formula	symmetry	measured	functional	result
GaWMoO$_{6}$	No. 7	-	r2SCAN+U	gap slope with pressure -7.1 meV/GPa; calculated gap slope with log volume 1.72 eV; calculated least direct gap slope with log volume -0.25 eV; log moment slope with log volume 0.35; hydrostatic bulk modulus 241 GPa
C$_{4}$H$_{10}$Cl$_{4}$HfSe$_{2}$	No. 4	volume = 14.99 Å³/atom (120 K, diffraction)	r2SCAN+rVV10	volume 15 Å³ per atom
Rb1 S1 Se2 Sn1	#2	-	r2SCAN+rVV10	nearest neighbours (Se–Se) 2.39 Å; nearest neighbours (Sn–S) 2.43 Å; nearest neighbours (Sn–Se) 2.53 Å; nearest neighbours (Rb–S) 3.41 Å
Au2 Si2 Tb1	#139	-	DFT-r2SCAN	states at the Fermi level 0.23 per eV per atom